Simulation summary

[DFT-PBEsol] AgFeInPd (F-43m): magnetic moment = 0.79 μB per atom
[DFT-PBEsol] MoNi2Sn (Fm-3m), under biaxial strain of +1% in the (001) plane: magnetic moment = 0.26 μB per atom
[DFT-r2SCAN] FeO3V (R3c), under biaxial strain of -1.5% in the (0001) plane: magnetic moment = 1.14 μB per atom; vs expt.: unstrained FeO3V (phase not stated): saturation moment per atom 0.03 μB (4.2 K, at 11 kG, weak net moment, vibrating coil magnetometer)
[DFT-PBE] MnRuSn4 (I422): magnetic moment = 0.49 μB per atom
[DFT (LDA)] CFTS (Fmm2), under biaxial strain of +3% in the (100) plane: magnetic moment = 0.00 μB per atom
[DFT-PBEsol] ZrReS4 (P-6m2) (remark: doubtful): magnetic moment = 0.00 μB per atom
[DFT-PBE] FeMn2O4 (Fd-3m), lattice fixed to that of FeNi2O4: magnetic moment = 1.14 μB per atom; vs expt.: unstrained FeMn2O4 (spinel): saturation moment per atom 0.221 μB
[DFT-PBE] As4Li7V (C2/c): magnetic moment = 0.00 μB per atom
[DFT-PBE] B2CoNi3 (Fmm2), uniaxially strained by -3% along [001]: magnetic moment = 0.15 μB per atom
[r2SCAN+rVV10] AuCrTe2 (P-3m1): magnetic moment = 0.81 μB per atom
[DFT (LDA)] HfNbO8V2 (C2/m), magnetic moments reversed on every other (110) plane: magnetic moment = 0.00 μB per atom
[DFT-PBEsol] L10 NiFe (P4/mmm), +2% biaxial strain in the (001) plane: magnetic moment = 1.62 μB per atom; vs expt.: unstrained Fe0.5Ni0.5 (alloy, Fm-3m): saturation moment per atom 1.69 μB (experimental value quoted from Swartzendruber et al.)